Simulation summary

MnBiTe3 [No. 12] by PBE => highest spin magnetic moment among all atomic sites 3.047 μB
AgGaMnO4 [No. 63] by PBE+U => highest spin magnetic moment among all atomic sites 3.860 μB
Na2Mn2O3 [No. 96] by r2SCAN => highest spin magnetic moment among all atomic sites 4.360 μB
MgMnF4 [Cmmm] by PBE => highest spin magnetic moment among all atomic sites 4.583 μB
CsErSe4 [No. 125] by HSE06 (remark: not the ground state) => highest spin magnetic moment among all atomic sites 2.999 μB
BaFe2P2Br2 [No. 12] by PBEsol => highest spin magnetic moment among all atomic sites 1.337 μB
strontium manganite [No. 140] by PBE => highest spin magnetic moment among all atomic sites 2.222 μB; vs observed: SrMnO3 (cubic perovskite, Pm-3m): ordered moment = 2.6 μB (for Mn)
Mn2SeTe [No. 10], +3% uniaxial strain parallel to [001] by HSE06 => highest spin magnetic moment among all atomic sites 4.495 μB
sodium ferrite [No. 12], under biaxial strain of +1% in the (001) plane by r2SCAN => highest spin magnetic moment among all atomic sites 4.058 μB; vs observed: unstrained NaFeO2 (β, Pna21): ordered moment = 4.2 μB (for Fe, 290 K)
Ca2TiRuO6 [No. 123] by r2SCAN (remark: doubtful) => highest spin magnetic moment among all atomic sites 1.095 μB
chromium(III) oxychloride, two-dimensional structure by PBE => highest spin magnetic moment among all atomic sites 2.709 μB
BaMnSb2 [I4/mmm], at 8 GPa by WC => highest spin magnetic moment among all atomic sites 3.615 μB; vs observed: BaMnSb2 (I4/mmm): ordered moment = 3.95 μB (for Mn, at 4 K, by neutron diffraction, on a single crystal)
Co2IrNiAs2 [P-62m] by PBE => highest spin magnetic moment among all atomic sites 0.520 μB
Cs2TlFeF6 [Fm-3m] by LDA => highest spin magnetic moment among all atomic sites 4.068 μB
Ca3LaFe8 [P-4m2] by PBE => highest spin magnetic moment among all atomic sites 1.880 μB
manganese(II) selenide [No. 166], under biaxial strain of -1% in the (0001) plane by vdW-DF => highest spin magnetic moment among all atomic sites 4.337 μB